DFT results

Pt2RhGe3 [No. 167] was studied in r2SCAN, where its shear modulus equals 53.1 GPa, its Young's modulus E equals 144 GPa, its Poisson's ratio ν equals 0.36, its ρ equals 11.8 g/cm^3, its incompressibility K equals 169 GPa and its universal anisotropy index A^U equals 2.3.

AgPd3La2P4 [No. 115] was studied in r2SCAN, where its shear modulus equals 45.7 GPa, its Young's modulus E equals 122 GPa, its Poisson's ratio ν equals 0.33, its ρ equals 7.45 g/cm^3, its incompressibility K equals 120 GPa and its universal anisotropy index A^U equals 0.14.

As measured, NbN (hexagonal epsilon, P63/mmc) has a shear modulus of 201 GPa (ceramic, 300 K, ultrasonic measurements). As measured, NbN (hexagonal epsilon-NbN, P63/mmc) has a Poisson's ratio of 0.272 (ceramic, 300 K, ultrasonic interferometry) and a bulk modulus of 373.3 GPa (ceramic, 300 K, ultrasonic interferometry). As measured, NbN (hexagonal) has a density of 8.43 g/cm³. As measured, NbN (ε, hexagonal, P63/mmc) has a Young's modulus of 483.4 GPa. δ′-niobium nitride was studied in r2SCAN, where its shear modulus equals 213 GPa, its Young's modulus E equals 527 GPa, its Poisson's ratio ν equals 0.24, its ρ equals 8.33 g/cm^3, its incompressibility K equals 334 GPa and its universal anisotropy index A^U equals 0.04.

Within r2SCAN, Sc8Sb3PTe4 [No. 166] is found to have a shear modulus of 42.9 GPa, a Young's modulus E of 107 GPa, a Poisson's ratio ν of 0.25, a ρ of 5.32 g/cm^3, an incompressibility K of 70.3 GPa and a universal anisotropy index A^U of 0.61.

NbZr3C2N2 [No. 166] was studied in r2SCAN, where its shear modulus equals 180 GPa, its Young's modulus E equals 440 GPa, its Poisson's ratio ν equals 0.22, its ρ equals 7.18 g/cm^3, its incompressibility K equals 263 GPa and its universal anisotropy index A^U equals 0.13.

Within r2SCAN, Be2TeS [No. 122] is found to have a shear modulus of 54.3 GPa, a Young's modulus E of 131 GPa, a Poisson's ratio ν of 0.21, a ρ of 4.06 g/cm^3, an incompressibility K of 75.0 GPa and a universal anisotropy index A^U of 0.35.

Within r2SCAN+rVV10, C9H17NO6 [No. 4] is found to have a shear modulus of 8.7 GPa, a Young's modulus E of 22.9 GPa, a Poisson's ratio ν of 0.32, a ρ of 1.54 g/cm^3, an incompressibility K of 20.0 GPa and a universal anisotropy index A^U of 3.2.

Ga2InZn [No. 123] was studied in r2SCAN, where its shear modulus equals 5.3 GPa, its Young's modulus E equals 15.4 GPa, its Poisson's ratio ν equals 0.45, its ρ equals 6.92 g/cm^3, its incompressibility K equals 53.7 GPa and its universal anisotropy index A^U equals 0.58.

Ag2BaGeSe2S2 [No. 5] was studied in r2SCAN+rVV10, where its shear modulus equals 17.3 GPa, its Young's modulus E equals 45.6 GPa, its Poisson's ratio ν equals 0.32, its ρ equals 5.41 g/cm^3, its incompressibility K equals 38.7 GPa and its universal anisotropy index A^U equals 0.70.

Within r2SCAN, Os6Ba4O18Cl [No. 197] is found to have a shear modulus of 58.6 GPa, a Young's modulus E of 153 GPa, a Poisson's ratio ν of 0.30, a ρ of 8.06 g/cm^3, an incompressibility K of 128 GPa and a universal anisotropy index A^U of 0.17.

RhV7 [No. 139] was studied in r2SCAN, where its shear modulus equals 68.3 GPa, its Young's modulus E equals 185 GPa, its Poisson's ratio ν equals 0.36, its ρ equals 7.25 g/cm^3, its incompressibility K equals 214 GPa and its universal anisotropy index A^U equals 0.64.

Within r2SCAN, Mo4Nd2O15 [No. 2] is found to have a shear modulus of 18.1 GPa, a Young's modulus E of 48.4 GPa, a Poisson's ratio ν of 0.34, a ρ of 4.67 g/cm^3, an incompressibility K of 39.0 GPa and a universal anisotropy index A^U of 4.6.

Within r2SCAN, In3PdMg4 [No. 123] is found to have a shear modulus of 19.9 GPa, a Young's modulus E of 53.3 GPa, a Poisson's ratio ν of 0.34, a ρ of 5.46 g/cm^3, an incompressibility K of 55.3 GPa and a universal anisotropy index A^U of 0.70.

In5Rh6Ca [No. 65] was studied in r2SCAN, where its shear modulus equals 68.8 GPa, its Young's modulus E equals 179 GPa, its Poisson's ratio ν equals 0.30, its ρ equals 10.1 g/cm^3, its incompressibility K equals 150 GPa and its universal anisotropy index A^U equals 0.18.

Within r2SCAN, Pd5CdP [P4/mmm] is found to have a shear modulus of 53.8 GPa, a Young's modulus E of 145 GPa, a Poisson's ratio ν of 0.35, a ρ of 10.3 g/cm^3, an incompressibility K of 164 GPa and a universal anisotropy index A^U of 0.89.

SnCo2La2Si [No. 99] was studied in r2SCAN, where its shear modulus equals 33.7 GPa, its Young's modulus E equals 84.9 GPa, its Poisson's ratio ν equals 0.26, its ρ equals 6.68 g/cm^3, its incompressibility K equals 58.6 GPa and its universal anisotropy index A^U equals 1.2.